Computed values

PBE predicts that Ca2CoSi3 (space group Pnnm, #58) has a lattice constant a of 10.38 Å, a lattice constant b of 11.15 Å and a lattice constant c of 3.934 Å. r2SCAN gives NiWO4 (space group P2/c) (spins ferromagnetic) a lattice constant a of 4.586 Å, a lattice constant b of 5.663 Å, a lattice constant c of 4.920 Å, a density of 7.968 g/cm³, a mean distance to the nearest neighbour of 1.883 Å and a β of the conventional cell of 90.06 °. In the lab, NiWO4 (monoclinic wolframite, P2/c) shows a = 4.599, c = 4.907 Å (diffraction, on the paper's own axes). PBEsol predicts that MgO2Zn (space group Cm, #8) (biaxial ε_∥ = -3%, (001) plane) has a lattice constant a of 16.36 Å, a lattice constant b of 3.170 Å, a lattice constant c of 5.322 Å, a density of 4.392 g/cm³, a mean distance to the nearest neighbour of 1.949 Å and a shortest distance from O to its first shell of neighbours of 1.938 Å. PBEsol gives BaLa2O6Zr (space group P2_1/c, #14) (-2% [010] uniaxial strain) a lattice constant a of 10.25 Å, a lattice constant b of 5.420 Å, a lattice constant c of 6.037 Å, a density of 5.965 g/cm³, a mean distance to the nearest neighbour of 2.207 Å and a shortest distance from O to its first shell of neighbours of 2.080 Å. PBE+D3(BJ) gives HfReS2Se2 (space group P-6m2, #187) (biaxial ε_∥ = -1.2%, (0001) plane) a lattice constant a of 3.385 Å, a lattice constant c of 12.18 Å, a density of 8.065 g/cm³, a mean distance to the nearest neighbour of 2.522 Å, a shortest distance from Se to its first shell of neighbours of 2.627 Å and a longest distance from Se to its first shell of neighbours of 2.627 Å. r2SCAN predicts that rock-salt AgBr (space group Fm-3m) has a lattice constant a of 5.784 Å, a density of 6.447 g/cm³ and a mean distance to the nearest neighbour of 2.892 Å. Experimentally, AgBr (Fm-3m) has a = 5.767 Å (rock salt) and a density of 6.47 g/cm³ (single crystal, 293 K). r2SCAN gives Zn3TlPAs2 (space group P-6m2) a lattice constant a of 3.953 Å, a lattice constant c of 11.21 Å, a density of 6.364 g/cm³, a mean distance to the nearest neighbour of 2.504 Å, a shortest distance from P to its first shell of neighbours of 2.282 Å and a longest distance from P to its first shell of neighbours of 2.408 Å. PBE predicts that Pt5Ni3Ge2Si6 (space group Pm) (+2.4% uniaxial strain along [100]) has a lattice constant a of 5.676 Å, a lattice constant b of 3.494 Å, a lattice constant c of 11.82 Å, a density of 10.38 g/cm³, a mean distance to the nearest neighbour of 2.389 Å and a shortest distance from Pt to its first shell of neighbours of 2.403 Å. PBE gives O4SiSn (space group P2_1, #4) a lattice constant a of 5.315 Å, a lattice constant b of 8.973 Å, a lattice constant c of 5.384 Å, a density of 3.130 g/cm³, a mean distance to the nearest neighbour of 1.683 Å and a β of the conventional cell of 119.4 °. PBEsol predicts that Mg2NCl (space group R-3m) has a lattice constant a of 3.286 Å, a lattice constant c of 17.78 Å, a density of 2.940 g/cm³, a mean distance to the nearest neighbour of 2.291 Å, a shortest distance from Mg to its first shell of neighbours of 2.146 Å and a longest distance from Mg to its first shell of neighbours of 2.146 Å. When Mg2NCl (R-3m) is measured, a = 3.299, c = 17.857 Å (powder X-ray diffraction). PBEsol gives PbS2Sn (space group Cm, #8) (biaxial ε_∥ = -4.5%, (010) plane) a lattice constant a of 20.42 Å, a lattice constant b of 4.275 Å, a lattice constant c of 6.813 Å, a density of 6.929 g/cm³, a mean distance to the nearest neighbour of 2.763 Å and a shortest distance from Sn to its first shell of neighbours of 2.727 Å. In the lab, unstrained PbS2Sn (teallite, Pnma) shows a density of 6.36 g/cm³ (measured specific gravity). r2SCAN predicts that In3Ni2Pd (space group Cmmm, #65) (at 6 gigapascals) has a lattice constant a of 5.339 Å, a lattice constant b of 9.066 Å, a lattice constant c of 4.307 Å, a density of 9.051 g/cm³, a mean distance to the nearest neighbour of 2.616 Å and a shortest distance from Pd to its first shell of neighbours of 2.630 Å. PBEsol predicts that NbO6Pb2Ti (space group P4/mmm, #123) has a lattice constant a of 3.985 Å, a lattice constant c of 7.961 Å, a density of 8.553 g/cm³, a mean distance to the nearest neighbour of 2.130 Å, a shortest distance from Pb to its first shell of neighbours of 2.715 Å and a longest distance from Pb to its first shell of neighbours of 2.922 Å. PBEsol predicts that KO6ScZr2 (space group Amm2, #38) (at 4 gigapascals) has a lattice constant a of 8.150 Å, a lattice constant b of 5.640 Å, a lattice constant c of 5.889 Å, a density of 4.448 g/cm³, a mean distance to the nearest neighbour of 2.076 Å and a shortest distance from K to its first shell of neighbours of 2.822 Å. PBEsol gives Cu2ZnSnO4 (space group P-3m1) a lattice constant a of 3.247 Å, a lattice constant c of 11.44 Å, a density of 5.963 g/cm³ and a mean distance to the nearest neighbour of 1.886 Å. PBEsol predicts that MnFePd6 (space group P4/mmm) has a lattice constant a of 3.841 Å, a lattice constant c of 7.664 Å, a density of 11.00 g/cm³ and a mean distance to the nearest neighbour of 2.699 Å. PBE gives Ba2O9SrTi3 (space group P3m1, #156) (-1% [1-100] uniaxial strain) a lattice constant a of 5.660 Å, a lattice constant c of 7.018 Å, a density of 5.499 g/cm³, a mean distance to the nearest neighbour of 2.053 Å, a shortest distance from Ti to its first shell of neighbours of 1.860 Å and a longest distance from Ti to its first shell of neighbours of 1.937 Å. PBEsol gives a 2D form of AlGaIn2Se6 a lattice constant a of 3.800 Å, a lattice constant b of 11.49 Å, a mean distance to the nearest neighbour of 2.484 Å, a height between the outermost atoms of 3.731 Å, a shortest distance from Se to its first shell of neighbours of 2.338 Å and a longest distance from Se to its first shell of neighbours of 2.708 Å. PBE predicts that InN2Sc (space group P4/mmm, #123) has a lattice constant a of 3.255 Å, a lattice constant c of 4.659 Å, a density of 6.317 g/cm³, a mean distance to the nearest neighbour of 2.302 Å, a shortest distance from In to its first shell of neighbours of 2.302 Å and a longest distance from In to its first shell of neighbours of 2.329 Å. PBEsol predicts that Al2Ge3N8Zn3 (space group Cmm2, #35) has a lattice constant a of 6.369 Å, a lattice constant b of 6.373 Å, a lattice constant c of 8.905 Å, a density of 5.330 g/cm³, a mean distance to the nearest neighbour of 1.857 Å and a shortest distance from N to its first shell of neighbours of 1.790 Å. r2SCAN gives AgCu2In (space group F-43m) (at 4 GPa) a lattice constant a of 6.209 Å, a density of 9.707 g/cm³, a mean distance to the nearest neighbour of 2.688 Å, a shortest distance from Cu to its first shell of neighbours of 2.688 Å, a longest distance from Cu to its first shell of neighbours of 2.688 Å and a change in volume of -3.145 %. PBE gives MoSi4W (space group C2/m, #12) a lattice constant a of 8.513 Å, a lattice constant b of 3.226 Å, a lattice constant c of 6.451 Å, a density of 7.944 g/cm³, a mean distance to the nearest neighbour of 2.612 Å and a β of the conventional cell of 112.3 °. PBE gives PtNi2Cu4 (space group R3m) a lattice constant a of 2.615 Å, a lattice constant c of 43.86 Å, a density of 10.87 g/cm³, a mean distance to the nearest neighbour of 2.533 Å, a shortest distance from Cu to its first shell of neighbours of 2.509 Å and a longest distance from Cu to its first shell of neighbours of 2.717 Å. LDA predicts that rhombohedral LaAlO3 (space group R-3c) (+1% biaxial strain in the (0001) plane) has a lattice constant a of 5.362 Å, a lattice constant c of 12.89 Å, a density of 6.640 g/cm³, a mean distance to the nearest neighbour of 2.012 Å, a shortest distance from O to its first shell of neighbours of 1.894 Å and a longest distance from O to its first shell of neighbours of 1.894 Å. In experiments on unstrained LaAlO3 (R-3c), a = 5.386, c = 13.191 Å (diffraction). In experiments on unstrained LaAlO3 (pseudocubic perovskite, R-3c), the density is 6.51 g/cm³ (single crystal, 298 K).